Mn2FeCo (space group Amm2, no. 38), -0.5% isotropic strain within the (001) plane
functional: PET-MAD-S 1.6 (machine-learned potential)
volume per atom: 10.1 A^3/atom

C4Si (space group R3m, no. 160), uniaxially strained by +2.4% along [0001]
functional: hybrid DFT (HSE06)
computed bandgap: 2.08 eV

Na2PtF6 (space group P-3m1, no. 164)
functional: PET-MAD-S 1.6 (machine-learned potential)
remark: doubtful: the cell is unstable against strain in DFT
C11: 85.19 GPa
C12: 31.74 GPa
C13: 24.96 GPa
C33: 50.47 GPa
C44: -8.72 GPa

BaCaPH (space group P6_3mc, no. 186)
functional: PBEsol+D3
volume per atom: 25.3 A^3/atom

Ba2ZnS3 (space group Pnma, no. 62), +1.6% isotropic strain within the (001) plane
functional: evGW@r²SCAN
computed bandgap: 3.55 eV
expt.: unstrained Ba2ZnS3 (Pnma): band gap = 3.18 eV (powder, optical absorption spectrum)

SnPAs2 (space group R3m, no. 160)
functional: hybrid DFT (HSE06)
computed bandgap: 0.00 eV

HfNi3 (space group Pmmn, no. 59)
functional: r²SCAN+rVV10
near-Fermi-level density of states (DOS, window half-width ≈ 0.2 eV): 0.434 states/eV per atom

monoclinic Ag2CO3, +1.5% strain along the [100] axis, no transverse cell relaxation
functional: DFT-PBEsol
electron band mass: 0.78 mₑ

Mg4MnSTe4 (space group I-4, no. 82)
functional: rVV10+SOC
max. atomic spin moment ms: 4.170 Bohr magnetons
magnitude of the largest atomic orbital magnetic moment: 0.034 Bohr magnetons

MnAl (space group P4/mmm), spins parallel
functional: DFT-PBEsol
cell parameter a: 2.729 Å
c lattice constant: 3.423 Å
D_calc: 5.336 g cm⁻³
average nearest-neighbor distance: 2.579 Å
expt.: MnAl (P4/mmm): a = 2.773, c = 3.608 Å (powder, synchrotron X-ray diffraction); MnAl (τ (L1_0), P4/mmm): density = 5.2 g/cm³

Mn2Co3Ge (space group P6_3/mmc, no. 194)
functional: hybrid DFT (HSE06)
computed bandgap: 0.00 eV

Ti3VC2P2 (space group P-6m2, no. 187), P-6m2 ordering, 15% unlike pairs
functional: TM
remark: doubtful: it includes the strain energy of another functional's geometry
ΔHf: -1.03 eV per atom